| Formula | Symmetry | Case | experimental value | Method | Volume [A^3/atom] |
|---|---|---|---|---|---|
| CaAuAs | P63/mmc | -1% biaxial strain in the (10-10) plane | - | PET-OMat-S (machine-learned potential) | 23 |
| hcp Ni | P63/mmc, hexagonal | ISPIN = 1 | Ni (Fm-3m): volume = 10.94 Å³/atom (293 K, diffraction) | GGA-PBEsol | 10 |
| HfWVC3 | P-3m1, trigonal | ordered P-3m1 structure with 33% unlike-atom pairs | - | PET-OMat-S (machine-learned potential) | 11 |
| ordered Zr0.5Ti0.5Si | Pmmm, orthorhombic | - | - | r²SCAN | 16 |